DFT results

## tetragonal yttrium tetraboride (YB4) in P4/mbm, tetragonal
optB86b-vdW results
heat of formation: -0.6 eV atom⁻¹
experiment: formation enthalpy -261.7 kJ/mol (UB4 type, 298 K, reaction calorimetry with Pt)

## rhombohedral K3B6O10Br in R3m, rhombohedral
optB88-vdW results
heat of formation: -2.5 eV atom⁻¹

## double perovskite Cs2TlAgBr6
HSE results
heat of formation: -1.1 eV atom⁻¹

## rhombohedral RbTbSe2 in R-3m, rhombohedral
rVV10 results
heat of formation: -1.8 eV atom⁻¹

## famatinite-type Cu3SbSe4
MS2 results
heat of formation: -0.1 eV atom⁻¹
experiment: formation enthalpy -178.6 kJ/mol (powder, 298 K, EMF)

## orthorhombic ytterbium(II) chloride (YbCl2) in Pbca, orthorhombic
vdW-DF2 results
heat of formation: -2.6 eV atom⁻¹
experiment: formation enthalpy -2.762 eV/atom (298 K)

## Heusler Rh2CuSn
GGA-PBEsol results
heat of formation: -0.3 eV atom⁻¹

## Tl2Hg3S4 in C2/c
MS2 results
heat of formation: -0.2 eV atom⁻¹

## pyrite-type silicon diphosphide
HSEsol results
heat of formation: -0.2 eV atom⁻¹

## orthorhombic neodymium scandate (NdScO3) in Pnma, orthorhombic
GGA-PBEsol results
heat of formation: -3.6 eV atom⁻¹

## V2AlC MAX phase in P63/mmc
optB88-vdW results
heat of formation: -0.5 eV atom⁻¹
experiment: formation enthalpy -188 kJ/mol, or -0.488 eV per atom (give or take 0.037, at 298 K, from a reaction's equilibrium temperature)

## NbIr in P4/mmm
revTPSS results
heat of formation: -0.5 eV atom⁻¹

## hexagonal Sc5Si3 in P6_3/mcm, hexagonal
optB88-vdW results
heat of formation: -0.8 eV atom⁻¹
experiment: formation enthalpy -719.1 kJ/mol (solute-solvent drop calorimetry at 1473 K)

## tetragonal rubidium dihydrogen phosphate
revTPSS results
heat of formation: -1.8 eV atom⁻¹
experiment: formation enthalpy -1569.7 kJ/mol (298 K)

## vacancy-ordered double perovskite Cs2SnBr6 in Fm-3m
vdW-DF3-opt2 results
heat of formation: -1.3 eV atom⁻¹

## orthorhombic Cs2ZnSn3Se8 in P2_12_12_1, orthorhombic
revPBE+D3 results
heat of formation: -0.6 eV atom⁻¹

## monoclinic niobium pentafluoride (NbF5) in C2/m, monoclinic
HSEsol results
remark: it relaxed far from the starting structure
heat of formation: -3.2 eV atom⁻¹
experiment: formation enthalpy -1810 kJ/mol (298 K)

## orthorhombic calcium tantalum oxynitride (CaTaO2N) in Pmc2_1, orthorhombic
MS2 results
heat of formation: -2.5 eV atom⁻¹

## X2-yttrium orthosilicate
r²SCAN+D3 results
heat of formation: -3.7 eV atom⁻¹
experiment: formation enthalpy -2868 kJ/mol, or -3.716 eV/atom (high-temperature drop solution calorimetry)

## hexagonal hafnium diboride
r²SCAN+D4 results
heat of formation: -1.1 eV atom⁻¹
experiment: formation enthalpy -328.5 kJ/mol, or -1.135 eV/atom (298 K, fluorine bomb calorimetry)

## wurtzite aluminum nitride
r²SCAN results
heat of formation: -1.6 eV atom⁻¹
experiment: formation enthalpy -318.4 kJ/mol (wurtzite, 300 K)

## PdSn2 in I41/acd
r²SCAN results
heat of formation: -0.3 eV atom⁻¹
experiment: formation enthalpy -150 kJ/mol (at 300 K, by direct drop calorimetry)

## grossite calcium dialuminate
B3LYP results
heat of formation: -3.5 eV atom⁻¹
experiment: formation enthalpy -4023 kJ/mol, or -3.475 eV/atom (monoclinic)

## Heusler Ni2HfSn
vdW-DF-cx results
heat of formation: -0.5 eV atom⁻¹

## Ag3VO4 in C2/c
rVV10 results
heat of formation: -1.3 eV atom⁻¹

## L21 Ni2TiSn
GGA-PBEsol results
heat of formation: -0.5 eV atom⁻¹
experiment: formation enthalpy -187 kJ/mol (298 K, direct reaction calorimetry)

## bertrandite Be4Si2O7(OH)2
vdW-DF2 results
heat of formation: -2.7 eV atom⁻¹

## weissbergite (TlSbS2) in P-1
r²SCAN, corrected for spin-orbit coupling results
heat of formation: -0.4 eV atom⁻¹

## tetragonal LuAu2 in I4/mmm, tetragonal
LAK results
heat of formation: -0.8 eV atom⁻¹

## orthorhombic europium(III) fluoride
revPBE results
remark: it relaxed far from the starting structure
heat of formation: -3.5 eV atom⁻¹
experiment: formation enthalpy -1619.2 kJ/mol, or -4.1955 eV/atom (orthorhombic, 298 K)

## rhombohedral LiBaB9O15 in R-3c, rhombohedral
SCAN results
heat of formation: -2.7 eV atom⁻¹

## K3Ta2AsS11 in Cc
HSEsol results
heat of formation: -0.9 eV atom⁻¹